Computed values

- Ba3Bi2O8 (R-3m): DFT (PBEsol) volume per atom 18 Å³/atom
- TaFe2Be3 (P6/mmm, No. 191): DFT (PBEsol) volume per atom 10 Å³/atom
- NiGeSi3B28As30 (Cm, No. 8): r2SCAN meta-GGA volume per atom 14 Å³/atom
- GdAg8Hg15ZnB7Se32 (P-4, No. 81): r2SCAN+rVV10 volume per atom 24 Å³/atom
- Ba13Au14As14 (P-3, No. 147): r2SCAN meta-GGA volume per atom 28 Å³/atom
- Ir2Al (P2/m): r2SCAN meta-GGA volume per atom 14 Å³/atom
- MnSbO4 (Cmmm, No. 65): r2SCAN+U volume per atom 11 Å³/atom
- GdLu7Mo11O44(SO4) (P1, No. 1): r2SCAN meta-GGA volume per atom 20 Å³/atom
- KNa2Te (R3m, No. 160): r2SCAN+rVV10 volume per atom 38 Å³/atom
- Pt9As8 (Fm-3m, No. 225): r2SCAN+rVV10 volume per atom 19 Å³/atom
- Ta2MnSi6 (Immm, No. 71): r2SCAN meta-GGA volume per atom 14 Å³/atom
- Sr7ZnIr16O48 (Cm): r2SCAN meta-GGA volume per atom 14 Å³/atom
- Nb3Al2C2 (P63/mmc, No. 194): r2SCAN meta-GGA volume per atom 15 Å³/atom
- RhPd3Si2 (Pmc21): r2SCAN meta-GGA volume per atom 14 Å³/atom
- U3Ir3Sb4 (I-43d, No. 220): r2SCAN meta-GGA volume per atom 23 Å³/atom
- copper metasilicate (CuSiO3) (C2/m, No. 12): r2SCAN+U+rVV10 volume per atom 14 Å³/atom [experiment: CuSiO3 (R-3): volume = 15.50 Å³/atom (diffraction)]
- MoHg7P13 (P-3, No. 147): r2SCAN meta-GGA volume per atom 23 Å³/atom
- Ag16In16PSe15S15At (P1, No. 1): HSEsol volume per atom 26 Å³/atom
- Ag15AlSn7TcSe8S16 (P1, No. 1): r2SCAN+rVV10 volume per atom 25 Å³/atom
- Mn2MoN3 (P63/mmc, No. 194): r2SCAN meta-GGA volume per atom 10 Å³/atom
- Ca9Sc2O12 (P-3m1, No. 164): HSE06 hybrid DFT volume per atom 14 Å³/atom
- Mn7Ge2Si (I4/mmm, No. 139): r2SCAN meta-GGA volume per atom 14 Å³/atom
- Fe4CoSn4 (I4/m, No. 87): r2SCAN meta-GGA volume per atom 19 Å³/atom
- magnesium hexafluorozirconate (MgZrF6) (P312, No. 149): r2SCAN meta-GGA volume per atom 13 Å³/atom